vacancy-ordered double perovskite HfCs<sub>2</sub>I<sub>6</sub> was studied in r2SCAN (remark: doubtful), where its electron band mass equals 1.17 m₀.
SnNaP in P6<sub>3</sub>mc (+3% equibiaxial strain in (10-10)) was studied in r2SCAN, where its electron band mass equals 0.29 m₀.
cubic SbRb<sub>3</sub> was studied in SevenNet-l3i5 (machine-learned potential), where its V/N equals 44.6 Å3/atom.
TaNaO<sub>3</sub> in R3c was studied in r2SCAN, where its bulk modulus B equals 144 GPa.
Cu<sub>2</sub>Co in I4/mmm was studied in r2SCAN, where its magnetization M equals 0.57 μB per atom.
When SbO2 (phase not stated) is measured, the optical gap is 2.95 eV (UV spectroscopy). Within HSEsol, SbO<sub>2</sub> in P4<sub>2</sub>/mnm is found to have a calculated bandgap of 0.00 eV.
Within LAK, CaK<sub>2</sub>NI in P4/mmm is found to have a V/N of 30.7 Å3/atom.
In experiments on Se (P3121) at ambient pressure, the band gap is 1.85 eV. trigonal Se (at 0.5 gigapascals) was studied in HSE06@PBE, where its calculated bandgap equals 0.94 eV.
Within LDA, ordered Ta<sub>0.5</sub>Nb<sub>0.5</sub>W in Pmmm is found to have a V/N of 16.1 Å3/atom.
Within PBE, PbSnZr2O6 in R3m (remark: doubtful) is found to have a harmonic average of the effective mass of holes over crystal directions of 0.995 m₀.
Within PBE, Cr<sub>2</sub>NiSe<sub>4</sub> in Fd-3m (+1.5% axial strain in the [001] direction) (remark: doubtful) is found to have a V/N of 19.6 Å3/atom.
Within PBEsol, PtPd<sub>2</sub>Co in P2/m is found to have a D<sub>calc</sub> of 14.03 g/cm3, a nearest-neighbor distance averaged over all atoms of 2.688 Å, a unit-cell edge length a of 4.647 Å, a unit-cell parameter b of 2.702 Å, a c-axis length of 4.663 Å and a cell angle beta (conventional cell) of 109.3 degrees.
Within rev-vdW-DF2, AgNi<sub>2</sub>Co<sub>3</sub> in P-3m1 is found to have a density of states within about 0.2 eV of the Fermi energy of 1.183 states/eV per atom, a spin polarization around the Fermi energy of -71.55 % and a max. atomic spin moment m<sub>s</sub> of 1.684 Bohr magnetons.
Within r2SCAN, TaVO<sub>2</sub>Se<sub>2</sub> in Cmmm (remark: doubtful: the average over energy may be far from the value at the Fermi level itself, and can even change the other way) is found to have a density of states within about 0.4 eV of the Fermi energy of 0.422 states/eV per atom.
InBP<sub>2</sub> in P3m1 was studied in PBEsol, where its V/N equals 17.7 Å3/atom.
Re5Ni10In4Sb in R-3m was studied in PBE, where its magnetization M equals 0.38 μB per atom.